Simulation summary

HSE06 predicts that Sc2In3AlN6 (P3m1, No. 156) (under biaxial strain of +3.6% in the (0001) plane) has a strain perpendicular to the (0001) plane of -1.613 %.

MACE-MPA-0 (machine-learned potential) gives PbNi2Cl6 (P-31m) (remark: without LO-TO splitting) a highest Γ-point phonon frequency of 263 cm⁻¹.

PBEsol predicts that hafnium oxide (Pmn2_1, No. 31) (remark: doubtful) has a CBM effective mass of 1.13 m_0.

r²SCAN predicts that CuAuSn (I4/mmm, No. 139) has a formation energy of -0.1 eV/atom.

When C10H8 (P21/c) is measured, a = 5.708, b = 9.068, c = 14.421 Å (single crystal, 173 K, single-crystal X-ray diffraction, on the paper's own axes). r2SCAN+D3(BJ) predicts that naphthalene (C10H8) (under an applied pressure of 0.5 GPa) has a unit cell dimension a of 7.625 Å, a length of lattice vector b of 5.801 Å, a c-axis lattice parameter of 7.839 Å, a D_calc of 1.342 g/cm^3, a nearest-neighbor distance averaged over all atoms of 1.119 Å and a smallest first-neighbour distance of hydrogen of 1.082 Å.

PBEsol gives YSO (P1, No. 1) a formation energy of -2.5 eV/atom.

MACE-MPA-0 (machine-learned potential) gives BaSr2CaSb2O (I4mm) a C44 of 17.97 GPa, a Poisson's ratio (Hill) of 0.240, a vL (polycrystal) of 3.723 km/s, a transverse elastic wave velocity in the polycrystal of 2.176 km/s and a θD from the mean sound velocity of 227.8 K.

PBEsol predicts that LaFeIrGa2 (I-4m2, No. 119) has an average DOS within approximately ±0.2 eV of the Fermi level of 1.016 states/eV per atom, a spin polarisation near the Fermi level of -43.70 % and a largest atomic spin magnetic moment of 2.084 μ_B.

GFN1-xTB (tight binding) gives Ti2V2C3 (C2/m, No. 12) (under biaxial strain of -0.75% in the (001) plane) a strain-induced change in total energy of 1.206 meV per atom and an average in-plane stress (tensile positive) of -3.009 GPa.

PBEsol predicts that Ag2CdSnS2Se2 (Aem2, No. 39) has a ΔE vs. Fmm2 order of 69.67 meV per atom.

PBEsol predicts that Zr2TiWSi4 (Pm, No. 6) has a volume of 16 A^3/atom.

r²SCAN predicts that BaCaPBr (R-3m) has a B0 of 24 GPa.